DFT results

cubic CaRbF3 | r2SCAN+rVV10 | single-crystal elastic constant C33 129 GPa | single-crystal elastic constant C44 21.0 GPa | single-crystal elastic constant C66 21.0 GPa
perovskite MgKF3 (No. 221) | B3LYP | single-crystal elastic constant C33 131 GPa | single-crystal elastic constant C44 47.5 GPa | single-crystal elastic constant C66 47.5 GPa; vs measured: C44 = 49.83 GPa
ZnSe | B3LYP (remark: of the electrons alone, at long wavelengths) | refractive index n 2.50 | refractive index anisotropy (Δn) 0.000; vs measured: refractive index = 2.44 (at 2300 nm)
Cu2O5S (No. 12) | HSEsol | cell volume per atom 12 Å3/atom; vs measured: volume = 11.94 Å³/atom (diffraction)
YbKSiS4 (No. 4) | BEEF-vdW | cell volume per atom 26 Å3/atom; vs measured: volume = 24.10 Å³/atom (298 K, diffraction)
CrAs (Pnma) | optB88-vdW | spin magnetic moment of Cr 2.33 μB | spin magnetic moment of As 0.06 μB; vs measured: ordered moment = 1.67 μB (MnP type, for Cr, double helix)
WNa2O4 (No. 227) | HSEsol | unit-cell edge length a 9.057 angstrom; vs measured: a = 9.13 Å (298 K, time-of-flight neutron powder diffraction)
cubic SnBaO3 (No. 221) | LAK | longitudinal sound speed cl 6.53 km/s | transverse sound velocity 3.89 km/s | ΘD 526 K; vs measured: longitudinal speed of sound = 6150 m/s (cubic, single crystal, 298 K, flux-grown), transverse speed of sound = 3.814 km/s (polycrystal, 95% dense, ultrasonic pulse-echo), Debye temperature = 522 K (polycrystal, 95% dense, from elastic constants, ultrasonic pulse-echo sound speeds)
2-MnP4 | r2SCAN+D3 | unit-cell edge length a 5.071 angstrom | b 5.783 angstrom | lattice constant c 5.816 angstrom | unit-cell parameter α 107.25 degrees | unit cell parameter beta 115.90 degrees | interaxial angle gamma 93.79 degrees; vs measured: a = 5.861, b = 5.104, c = 5.836 Å (diffraction, on the paper's own axes)
ZnO | HSEsol | isotropic shear modulus 46.6 GPa | tensile modulus (isotropic) 127 GPa | polycrystalline Poisson's ratio ν 0.366 | single-crystal elastic constant C11 225 GPa | single-crystal elastic constant C12 134 GPa | single-crystal elastic constant C13 118 GPa; vs measured: shear modulus = 46.3 GPa (wurtzite, single crystal, 298 K, Hill average from single-crystal constants, ultrasonic pulse), Young's modulus = 122 GPa (hexagonal, 293 K, polycrystal average from single-crystal data), Poisson's ratio = 0.36 (polycrystal, 298 K), C11 = 210 GPa (single crystal), C12 = 121.1 GPa (single crystal, 300 K), C13 = 105.1 GPa (zincite, single crystal, 298 K)
CrOCl (No. 59) | LDA | spin magnetic moment of Cr 2.23 μB
Ni2LuB2C (No. 139) | HSEsol | unit-cell edge length a 3.437 angstrom | lattice constant c 10.312 angstrom; vs measured: a = 3.463 Å (298 K)
AuRbCl4 (No. 15) | vdW-DF-cx | cell volume per atom 29 Å3/atom; vs measured: volume = 29.33 Å³/atom (diffraction)
skutterudite CoAs3 (No. 204) | PBE | unit-cell edge length a 8.264 angstrom; vs measured: a = 8.2 Å (skutterudite)
Re2P (No. 62) | PBE0 | ΔEf -0.4 eV per atom
SrFe12O19 (P63/mmc) | PBEsol, harmonic, on the crystal relaxed again in that (remark: relaxed again to a volume 10% smaller than its ground state's; without LO-TO splitting) | highest Γ-point phonon frequency 634 1/cm; vs measured: SrFe12O19 (hexagonal M-type hexaferrite, P63/mmc): highest zone-centre phonon = 734 cm⁻¹ (film, 300 K, Raman)
Ta2MgBa3O9 (No. 164) | PBE+D3 | ε_inf 4.58
TaTl3S4 (No. 217) | PBE+D3 | ΔEf -0.7 eV per atom
YbB6 (No. 221) | r²SCAN | unit-cell edge length a 4.106 angstrom; vs measured: a = 4.147 Å (cubic, CsCl type)
clausthalite (PbSe) | rVV10 | cell volume per atom 31 Å3/atom; vs measured: volume = 28.67 Å³/atom (298 K, diffraction)
ilmenite TiFeO3 | PBE+U, under hydrostatic pressure | incompressibility 160 GPa; vs measured: bulk modulus = 177 GPa (ilmenite, single crystal, isothermal, K' assumed 4, diamond anvil cell XRD)
AlTa4C3 (No. 194) | RPBE | isotropic shear modulus 144 GPa | tensile modulus (isotropic) 357 GPa | polycrystalline Poisson's ratio ν 0.240 | single-crystal elastic constant C11 440 GPa | single-crystal elastic constant C12 124 GPa | single-crystal elastic constant C13 133 GPa; vs measured: shear modulus = 132 GPa, Young's modulus = 324 GPa, Poisson's ratio = 0.23 (β)
DyNiSb (F-43m) | LAK | unit-cell edge length a 6.406 angstrom; vs measured: a = 6.298 Å (MgAgAs type (half-Heusler))
spinel Mn2ZnO4 | HSE06 (remark: without LO-TO splitting) | highest Γ-point phonon frequency 694 1/cm; vs measured: highest zone-centre phonon = 679 cm⁻¹ (tetragonal spinel, ceramic, 300 K, micro-Raman scattering)
Heusler SnMnNi2 | PBE+D3 | cell volume per atom 13 Å3/atom; vs measured: volume = 13.85 Å³/atom (diffraction)
Cs2AgBiCl6 double perovskite (Fm-3m) | PBE0 | unit-cell edge length a 10.898 angstrom; vs measured: a = 10.775 Å (powder X-ray diffraction at room temperature)
Nb3KO8 (No. 63) | LAK | cell volume per atom 15 Å3/atom; vs measured: volume = 14.91 Å³/atom (diffraction)
rock-salt KBr (No. 225) | rVV10 | zone-center TO phonon frequency 124 1/cm; vs measured: zone-centre TO phonon = 116 cm⁻¹ (single crystal)
NiTi austenite | r2SCANh | spin magnetic moment of Ti 0.71 μB | spin magnetic moment of Ni 1.12 μB
AlTi2C MAX phase | BEEF-vdW | net spin moment 0.0 μB/atom
gamma AlTi | optB86b-vdW | spin magnetic moment of Ti 0.00 μB
Gd5Si3 (No. 193) | rVV10 | spin magnetic moment of Gd 7.14 μB